First-principles data

compound, symmetry, method, calculated band gap [eV], expt.
ZrTiS6, Pm, HSE, 1.48, -
MoTeS, P-3m1, HSE, 0.51, -
LiNbO3-type lithium tantalate, -, DD-RSH-CAM with spin-orbit coupling, 6.47, "band gap = 4.8 eV (powder, UV-vis diffuse reflectance)"
stannite-type CuZn2GaS4, -, an optimally tuned hybrid with spin-orbit coupling, 3.10, -